According to DFT (r2SCAN), intermetallic Au3Cu (space group I4/mmm) (under biaxial strain of +2.4% in the (100) plane) has a lattice constant c of 8.260 Å, a density of 16.77 g/cm³, a mean distance to the nearest neighbour of 2.778 Å, a shortest distance from Au to its first shell of neighbours of 2.770 Å, a longest distance from Au to its first shell of neighbours of 2.954 Å and a strain normal to the (100) plane of -4.359 %.
According to DFT (r2SCAN), silicon carbide (space group Imm2) (at a pressure of 16 GPa) (remark: without LO-TO splitting) has a highest zone-center phonon frequency of 987 cm⁻¹. As measured, SiC (3-layer polytype, F-43m) at ambient pressure has a highest zone-centre phonon of 795 cm⁻¹ (Raman).
According to SCAN, PbCd2Se3 (space group Imm2) has a volume of 31.8 Å³ per atom.
According to DFT (r2SCAN), Mg2TiO4 (space group P-3m1) (+1.5% shear strain between [1-100] and [0001]) has an energy relative to the unstrained cell of 0.338 meV/atom and a shear stress of 0.642 GPa.
At the HSE06+D3(BJ) level, WMoS3Te (space group P3m1) shows a theoretical band gap of 0.56 eV.
According to DFT-LDA, BaSrZn4 (space group Imm2) (remark: doubtful: it includes the strain energy of another functional's geometry) has a formation energy of -0.18 eV per atom.
At the SevenNet-l3i5 (machine-learned potential) level, niobium vanadium nitride (NbVN) (space group P4/nmm) shows a bulk modulus of 218 GPa.
At the DFT (PBEsol) level, Al5As2Sb3 (space group Imm2) (remark: without LO-TO splitting) shows a highest zone-center phonon frequency of 343 cm⁻¹.
At the DFT (PBEsol) level, Zn5S4Te (space group P3m1) (-3% uniaxial strain along [1-100]) (remark: without LO-TO splitting) shows a highest zone-center phonon frequency of 340 cm⁻¹.
At the PET-MAD-S 1.6 (machine-learned potential) level, tantalum niobium titanium carbide (TaNbTi2C3) (space group R3m) shows a lowest optical phonon at the zone centre (negative if imaginary) of 87.80 cm⁻¹.
At the hybrid DFT (HSE06) level, Al2In2PAsSb2 (space group Cm) (-1% [100] uniaxial strain) (remark: without LO-TO splitting) shows a highest zone-center phonon frequency of 360 cm⁻¹.
At the hybrid DFT (HSE06) level, Ba3Se2Te (space group P-3m1) (in the Sr3Se2Te lattice) shows a theoretical smallest direct gap of 2.383 eV.
At the AM05 level, intermetallic FeRu3Ga12 (space group Amm2) (under biaxial strain of +3.6% in the (001) plane) shows a theoretical smallest direct gap of 0.311 eV.
According to DFT (r2SCAN), cesium silver oxide (CsAgO2) (space group C2/c) (in the RbAgO2 lattice) has a mean distance to the nearest neighbour of 2.211 Å and a mean distance from the Cs site to its 6 nearest neighbours of 2.949 Å.
According to r²SCAN+rVV10, intermetallic CoCu7 (space group Fmmm) has a volume of 11.3 Å³ per atom.
According to DFT (PBEsol), NaTlS (space group P3m1) has a lowest optical phonon at the zone centre (negative if imaginary) of 106.2 cm⁻¹, a mean electronic relative permittivity of 6.708 and a long-wavelength refractive index (mean over directions) of 2.590.
According to HISS, intermetallic Ta5Ru (space group Cmmm) (+4.5% [100] uniaxial strain) has a density of states within about 0.2 eV of the Fermi level of 0.619 states/eV per atom, an energy relative to the unstrained cell of 21.81 meV/atom and a uniaxial stress, positive in tension of 9.333 GPa.
According to DFT (r2SCAN), intermetallic MgHg3Ir2Cu6 (space group R3m) has a density of states within about 0.4 eV of the Fermi level of 0.393 states/eV per atom, a highest zone-centre vibration of the computed cell of 305.4 cm⁻¹ and an energy of mixing from Mg2IrCu3 and Hg2IrCu3 in the R-3m structure of -20.41 meV/atom.
At the DFT (r2SCAN) level, intermetallic VAu4 (space group I4/mmm) (under biaxial strain of -3% in the (001) plane) shows a strain normal to the (001) plane of 4.855 %.
At the DFT (PBEsol) level, MgAuAl (space group F-43m) shows a density of states within about 0.4 eV of the Fermi level of 0.386 states/eV per atom and a highest zone-centre vibration of the computed cell of 281.0 cm⁻¹.
According to DFT (PBEsol), TaW3 (space group P4/nmm) has a volume of 16.1 Å³ per atom.
At the hybrid DFT (HSE06) level, Mg2Hg2ZnS5 (space group R3m) shows a formation energy of -0.90 eV per atom.
According to DFT (r2SCAN), potassium yttrium oxide (KYO2) (space group P6_3/mmc) has a formation energy of -3.02 eV per atom.
According to DFT (PBEsol), NaCaP (space group P-62m) has a density of 2.342 g/cm³, a mean distance to the nearest neighbour of 2.885 Å, a lattice constant a of 7.346 Å, a lattice constant c of 4.281 Å and a mean distance from the Ca site to its 15 nearest neighbours of 3.393 Å.
According to MACE-MPA-0 (machine-learned potential), intermetallic MnCo5Ni2 (space group I4/mmm) has a bulk modulus of 186 GPa.
According to evGW0@r²SCAN, palladium cadmium fluoride (PdCdF6) (space group R-3) has a theoretical smallest direct gap of 5.620 eV.
At the DFT (r2SCAN) level, sodium tantalum bismuth oxide (Na2TaBiO6) (space group R3) (under biaxial strain of +0.8% in the (10-10) plane) (remark: without LO-TO splitting) shows a highest zone-center phonon frequency of 817 cm⁻¹.
At the AM05 level, Hg3SSe2 (space group P3m1) shows a volume of 28.1 Å³ per atom.
At the hybrid DFT (HSE06) level, intermetallic NbV3Au4 (space group I4/mmm) shows a density of states within about 0.4 eV of the Fermi level of 0.403 states/eV per atom, a spin polarisation near the Fermi level of -21.81 %, a shear modulus (Hill average) of 51.01 GPa, a Young's modulus (Hill average) of 132.5 GPa, a highest zone-centre vibration of the computed cell of 239.6 cm⁻¹ and a largest spin moment on one atom of 2.708 μB.
At the hybrid DFT (HSE06) level, aluminium sulphide (space group Imm2) shows a theoretical smallest direct gap of 3.065 eV. When Al2S3 (P61) is measured, the band gap is 4.1 eV.
At the rVV10 level, stannous oxide (space group Pmn2_1) ([100]–[001] shear strain: +3.6%) (remark: without LO-TO splitting) shows a highest zone-center phonon frequency of 459 cm⁻¹.
According to MACE-MPA-0+D3(BJ) (machine-learned potential), magnesium cadmium platinum oxide (MgCdPt2O6) (space group R3) has a lowest optical phonon at the zone centre (negative if imaginary) of 100.4 cm⁻¹.